Calculated properties

[HSE06] AlBN2 (space group P-6m2, hexagonal): calculated direct band gap = 3.665 eV
[LDA] AuGaBr4 (space group C2/m, monoclinic): calculated VBM–CBM gap = 1.43 eV
[r2SCAN] KMnH3 (space group Pm-3m, cubic), spins ferromagnetic: total magnetic moment per atom = 0.91 μB per atom
[AM05] ZrTi3O8 (space group P1, triclinic) (remark: doubtful: it includes the strain energy of another functional's geometry): formation enthalpy = -3.09 eV per atom
[MEAM (force field)] rock-salt TiN (space group Fm-3m), -0.75% biaxial strain in the (001) plane: minimum optical phonon frequency ω_min at the Γ point (imaginary modes negative) = 434.2 cm^-1
[WC] GeZrO4 (space group R-3m, rhombohedral): calculated VBM–CBM gap = 1.68 eV
[LDA] YSiGeNbS8 (space group I-4m2, tetragonal), -3% biaxial strain in the (001) plane: a-axis lattice constant = 8.006 Å, c = 7.528 Å, density ρ = 3.710 g/cm^3, average nearest-neighbor distance = 2.218 Å, shortest bond length from Nb to its first coordination sphere = 2.474 Å, d_max from Nb to its first coordination shell = 2.609 Å
[GFN1-xTB (tight binding)] Zr2S3Se (space group P-6m2, hexagonal) (remark: doubtful: it relaxed to a cell whose proportions differ from the given one's by over 8%): DOS within ~0.4 eV of EF = 0.576 states/eV per atom
[GW (G0W0@PBEsol)] anduoite (RuAs2), +3% biaxial strain in the (001) plane: calculated VBM–CBM gap = 0.60 eV; vs expt.: unstrained RuAs2 (Pnnm): band gap 0.69 eV (powder, temperature-dependent resistivity)
[PBE] TaNb2N3 (space group C2/m, monoclinic) (remark: doubtful: it includes the strain energy of another functional's geometry): formation enthalpy = -0.99 eV per atom
[PBE+D3(BJ)] In4Se3S (space group P3m1, trigonal), -1.2% biaxial strain in the (0001) plane: a-axis lattice constant = 3.951 Å, c = 16.63 Å, density ρ = 5.378 g/cm^3, average nearest-neighbor distance = 2.619 Å, shortest bond length from Se to its first coordination sphere = 2.640 Å, d_max from Se to its first coordination shell = 2.643 Å
[PBE] wurtzite InN (space group P6_3mc, hexagonal): elastic tensor component C44 = 47.41 GPa, Poisson's ratio (Voigt–Reuss–Hill average) = 0.311, empirically estimated Vickers hardness = 8.099 GPa, speed of sound (longitudinal, polycrystalline) = 5.404 km s⁻¹, polycrystalline transverse sound velocity = 2.829 km s⁻¹, Debye characteristic temperature from elastic data = 374.2 K; vs expt.: Vickers hardness 11.2 GPa, Debye temperature 660 K (wurtzite, calorimetric, calorimetry); InN (P63mc): C44 55 GPa (film, grazing-incidence inelastic x-ray scattering)
[PET-OMat-S (machine-learned potential)] Ga3Al3N4P2 (space group Cm, monoclinic): formation enthalpy = -0.65 eV per atom
[LDA] InTiF4 (space group P-43m, cubic): formation enthalpy = -2.61 eV per atom
[HSE06@PBE] Ga7AlAs8 (space group Pm, monoclinic): calculated direct band gap = 1.323 eV
[MACE-MPA-0 (machine-learned potential)] SrHfMn2Ga10 (space group Pmmm, orthorhombic): atomic volume = 18.2 Å³/atom
[PBEsol] CuF2, nanosheet, on the lattice of AgF2: total magnetic moment per atom = 0.31 μB per atom
[GFN1-xTB (tight binding)] InGa5P3As3 (space group Cm, monoclinic), -2.25% biaxial strain in the (001) plane, other dimensions held: strain energy per atom = 12.05 meV atom⁻¹, mean in-plane stress (negative in compression) = -3.832 GPa
[MACE-MPA-0 (machine-learned potential)] IrPt3Si4 (space group I4mm, tetragonal): isotropic shear modulus μ (Hill approximation) = 68.33 GPa, Hill-averaged Young's modulus = 183.6 GPa, elastic tensor component C11 = 286.5 GPa, elastic tensor component C12 = 131.1 GPa, elastic tensor component C13 = 139.7 GPa, elastic tensor component C33 = 387.7 GPa
[PBE] Bi2O5 (space group Cmmm, orthorhombic) (remark: doubtful: it includes the strain energy of another functional's geometry): formation enthalpy = -0.52 eV per atom
[PBE] Rh11Co4Zn (space group P2/m, monoclinic): atomic volume = 14.7 Å³/atom
[MACE-MPA-0 (machine-learned potential)] YAlO3 (space group R32, rhombohedral), -1% biaxial strain in the (0001) plane: atomic volume = 11.6 Å³/atom; vs expt.: unstrained YAlO3 (P63/mmc): volume 12.34 Å³/atom (diffraction)
[r2SCAN] Mn2Ga4O9 (space group Pbam, orthorhombic): max. atomic spin moment ms = 3.740 μ_B
[LDA] Mo2S3Se (space group Cm): atomic volume = 17.6 Å³/atom